DFT results

- hexagonal ordered GaSe₀.₅S₀.₅ (P6̄m2, #187): MACE-MPA-0+D3(BJ) (machine-learned potential) V/N 23.5 Å³/atom
- δ3-MoN: MACE-MPA-0 (machine-learned potential) V/N 9.9 Å³/atom; vs experimental value: volume 10.01 Å³/atom (diffraction)
- BaSrTi2O6 (Amm2): SevenNet-l3i5+D3(BJ) (machine-learned potential) V/N 12.6 Å³/atom
- wurtzite InAs: LAK V/N 30.0 Å³/atom; vs experimental value: InAs (F-43m): volume 27.79 Å³/atom (diffraction)
- MgSn2ZnO4 (Pmmm): GGA-PBE (remark: doubtful: it relaxed to a cell whose proportions differ from the given one's by over 8%) V/N 14.0 Å³/atom
- rhombohedral ordered Mg₀.₅Zn₀.₅O (R3̄m, #166): PBEsol+D3 V/N 9.4 Å³/atom
- trigonal Cd₃SSeTe (P3m1, #156): PET-OMat-S (machine-learned potential) V/N 30.6 Å³/atom
- tetragonal CuZnBiS₄ (I4̄, #82), at 0.5 GPa: PET-MAD-S 1.6 (machine-learned potential) V/N 22.8 Å³/atom